| formula | symmetry | case | theory | average volume per atom [Å^3/atom] | experiment |
|---|---|---|---|---|---|
| Ge1 Nb3 | Pm-3m | - | GGA-PBE | 17.2 | Ge1 Nb3 (Pm-3n): volume 17.25 Å³/atom (diffraction) |
| gamma-Nb5Si3 | - | ε_biax = -1% in the (11-20) plane | PET-MAD-S 1.6 (machine-learned potential) | 16.0 | unstrained Nb5Si3 (I4/mcm): volume 15.91 Å³/atom (diffraction) |
| half-Heusler TiPtSn | F-43m | ε_biax = +1.5% in the (001) plane | GGA-PBEsol | 19.7 | unstrained TiPtSn (F-43m): volume 19.48 Å³/atom (diffraction) |
| Br3 Cl3 Os1 Tl2 | Fmm2 | - | GGA-PBEsol | 26.7 | - |
| Ca1 O6 Sn2 Sr1 | Fm-3m | - | rigid-ion Morse (force field) | 13.2 | - |
| B2 N1 P1 | P3m1 | - | r²SCAN | 8.8 | - |
| Hg1 S4 Zn3 | Pm | at 6 gigapascals | PET-MAD-S 1.6+D3(BJ) (machine-learned potential) | 19.3 | - |
| Pb2 S1 Se1 | P4/mmm | - | AM05 | 27.8 | - |